Simulation summary

With PBEsol, we obtain for KPS$_{2}$ (P$\bar{3}$m1) a ΔE$_{f}$ of -0.45 eV per atom.
Calculations on Tb$_{2}$B (R$\bar{3}$m) with PBEsol yield a density of states within about 0.2 eV of the Fermi energy of 4.560 states/eV per atom, a Fermi velocity averaged over the Fermi surface of 0.649 10⁵ m/s, a spin polarization near E$_{F}$ of -71.47 %, a shear modulus (VRH average) of 12.20 GPa, a Young's modulus (Voigt–Reuss–Hill average) of 32.59 GPa and an elastic stiffness constant C$_{11}$ of 48.50 GPa.
Calculations on La$_{2}$LiZnSi$_{2}$ (P$\bar{6}$m2) with PBEsol yield a ΔE$_{f}$ of -0.56 eV per atom.
With B3PW91, we obtain for MnHfO3 (R-3) a volume per atom of 12.2 Å³ per atom.
Measurements on LiO (P63/mmc) find a highest zone-centre phonon of 790 cm⁻¹ (powder, Raman). Calculations on Föppl-structure LiO with r2SCAN (remark: without LO-TO splitting) yield a highest Γ-point phonon frequency of 836 cm^-1.
With LDA, we obtain for TaAl (P2$_{1}$3) a volume per atom of 16.5 Å³ per atom.
With TASK, we obtain for In$_{2}$Al$_{3}$N$_{4}$Sb (R3m) a density of states within about 0.2 eV of the Fermi energy of 0.089 states/eV per atom.
With HSE06+D3, we obtain for HOF (P2$_{1}$2$_{1}$2$_{1}$) (external pressure of 1 GPa) a volume per atom of 9.3 Å³ per atom.
Calculations on Cs$_{2}$Na$_{2}$SeTe (P4mm) with WC yield a theoretical energy gap of 2.01 eV.
Calculations on Cd$_{2}$Zn$_{3}$Se$_{3}$Te$_{2}$ (R3m) with rSCAN (remark: doubtful: it includes the strain energy of another functional's geometry) yield a ΔE$_{f}$ of -0.65 eV per atom.
With vdW-DF2, we obtain for CaAuZn$_{3}$ (I4mm) a volume per atom of 22.0 Å³ per atom.
Calculations on KRhO$_{2}$ (R3m) with revTPSS yield a ΔE$_{f}$ of -1.03 eV per atom.
Calculations on NaLi$_{2}$As (R3m) (at the lattice parameters of NaLi$_{2}$P) with r2SCAN yield an avg. NN distance r$_{NN}$ of 2.555 Å and a mean distance between the arsenic site and the 10 closest atoms of 2.749 Å.
With LDA, we obtain for TlGa$_{4}$AlSb$_{6}$ (P3m1) a compression modulus of 52 GPa.
With MS2, we obtain for MgRuPdIn (F-43m) a density of states within about 0.2 eV of the Fermi energy of 0.385 states/eV per atom and a Fermi velocity averaged over the Fermi surface of 6.246 10⁵ m/s.
Calculations on Hf$_{3}$Bi (Pm$\bar{3}$n) with PBEsol yield a ΔE$_{f}$ of -0.09 eV per atom.
Calculations on MoVCu2Ge4 (P4mm) with r2SCAN (remark: doubtful) yield a ρ(300 K) of 78.6 μΩ cm.
Calculations on YZrIn (P6$_{3}$/mmc) (at the lattice parameters of ScZrIn) with HSE06 yield a density of states within about 0.2 eV of the Fermi energy of 0.982 states/eV per atom.
Calculations on SnSi$_{5}$ (C2/m) with optB88-vdW yield a volume per atom of 22.7 Å³ per atom.
With r2SCAN+D3(BJ), we obtain for Ca$_{2}$OsO$_{6}$ (P$\bar{3}$) an ε(0) of 29.6.
With r2SCAN+D4, we obtain for LiAlS$_{2}$ (P6$_{3}$/mmc) a lowest zone-centre optic mode frequency (negative when imaginary) of -162.3 cm^-1, a ⟨ε$_{∞}$⟩ of 4.551, a direction-averaged n(0) of 2.133 and a linear birefringence (e-ray index minus o-ray index) of -0.276.
Calculations on LiCd$_{2}$AlSe$_{4}$ (I$\bar{4}$) (external pressure of 4 GPa) with r2SCAN (remark: without LO-TO splitting) yield a highest Γ-point phonon frequency of 426 cm^-1.
Calculations on MnRhCoSi (F$\bar{4}$3m) with HSE06 yield a theoretical energy gap of 0.00 eV.
Calculations on Pb$_{5}$SnS$_{4}$Se$_{2}$ (P$\bar{3}$m1) (biaxial ε$_{∥}$ = -1.2%, (11$\bar{2}$0) plane) with LC-ωPBE yield a theoretical direct band gap of 4.209 eV, an elastic strain energy of 2.770 meV atom⁻¹ and a mean in-plane normal stress in the tension-positive convention of -1.412 GPa.